Calculated properties

## trigonal BaK2S2 (space group P-3m1, no. 164), uniaxially strained by -0.5% along [11-20]
DFT (PBEsol) results
strain energy E_s: 0.123 meV per atom
uniaxial stress (+ tensile, − compressive): -0.174 GPa

## rhombohedral CdHgSTe (space group R3m, no. 160), at 1.5 GPa
r2SCAN meta-GGA results
lowest optical-branch frequency at the BZ center (negative for an imaginary mode): 18.54 cm^-1

## hexagonal Lu2GaScO6 (space group P-6m2, no. 187), uniaxially strained by +4.5% along [1-100]
r²SCANh results
calculated minimum vertical band gap: 4.439 eV

## hexagonal Ta2NbN3 (space group P-6, no. 174)
SevenNet-0 (machine-learned potential) results
E_f: -0.95 eV atom⁻¹

## rutile WO2 (space group P42/mnm)
DFT (PBEsol) results
E_f: -1.95 eV atom⁻¹
expt.: WO2 (P21/c): formation enthalpy = -570 kJ/mol (298 K)

## trigonal Al6As5Sb (space group P3m1, no. 156), +0.5% biaxial strain parallel to (0001)
GFN1-xTB (tight binding) results
strain energy E_s: 0.415 meV per atom
average of the two in-plane principal stresses (tension taken as positive): 0.606 GPa

## tetragonal PtCoNi6 (space group P4/mmm, no. 123)
PET-OMat-S (machine-learned potential) results
elastic tensor component C44: 123.4 GPa
Poisson's ratio (Voigt–Reuss–Hill average): 0.306
longitudinal acoustic velocity (polycrystalline average): 5.430 km/s
polycrystalline shear wave velocity: 2.873 km/s
elastic-constant Debye temperature T_D: 424.1 K

## GaB3N2P2 (space group Cm)
PBE+D3(BJ) results
E_f: -0.24 eV atom⁻¹

## orthorhombic cupric selenide (space group Cmcm, no. 63), +1.6% biaxial strain parallel to (001)
vdW-DF-C09 results
atomic volume: 19.9 A^3/atom
expt.: unstrained CuSe (P63/mmc): volume = 19.31 Å³/atom (diffraction)

## orthorhombic Hf2TiMoSi4 (space group Pmmm, no. 47), at 4 GPa
r2SCAN meta-GGA results
electronic density of states near the Fermi level (within about 0.2 eV): 0.541 states/eV per atom

## hexagonal InGaTe3 (space group P63/mmc, no. 194)
r2SCAN meta-GGA results
atomic volume: 32.3 A^3/atom

## hexagonal MoReS2Te2 (space group P-6m2, no. 187)
rev-vdW-DF2 results
E_f: -0.26 eV atom⁻¹

## MgCdZn2O4 (space group P3m1), +1% biaxial strain in the (11-20) plane
DFT (PBE) results
CBM effective mass: 0.18 mₑ

## Sc2MgSnO6 (space group P-6m2)
DFT (PBE) results
calculated minimum vertical band gap: 1.360 eV

## tetragonal Fe2CoAu (space group P4/mmm, no. 123)
DFT (PBE) results
E_f: 0.11 eV atom⁻¹

## B2 HfRu (space group Pm-3m, no. 221)
DFT-LDA results
electronic density of states near the Fermi level (within about 0.2 eV): 0.236 states/eV per atom
mean Fermi speed: 6.824 10⁵ m/s

## trigonal LiCaGaAs2 (space group P3m1, no. 156)
DFT (PBEsol) results
bulk elastic modulus: 51 GPa

## RbLaSn2O6 (space group I-42m)
DFT-LDA results
atomic volume: 13.1 A^3/atom

## rhombohedral Ag5Ge2 (space group R-3m, no. 166), +1% equibiaxial strain in (10-10), other strain components zero
PET-OMat-S (machine-learned potential) results
strain energy E_s: 1.791 meV per atom
average of the two in-plane principal stresses (tension taken as positive): 1.436 GPa

## MnFe4Pd2Ni3 (space group P4mm)
PET-OMat-S (machine-learned potential) results
bulk elastic modulus: 175 GPa

## TiNb3O8 (space group P2/m)
PET-OMat-S (machine-learned potential) results
atomic volume: 11.9 A^3/atom

## ruthenia, two-dimensional crystal
DFT-LDA results
electronic density of states near the Fermi level (within about 0.2 eV): 0.974 states/eV per atom
average two-dimensional elastic modulus E_2D: 38.99 N/m

## rhombohedral ZnSiTe3 (space group R3c, no. 161)
DFT (PBE) results
atomic volume: 27.0 A^3/atom

## CaSnBi2 (space group P4/mmm)
PET-OMAD-S (machine-learned potential) results
bulk elastic modulus: 47 GPa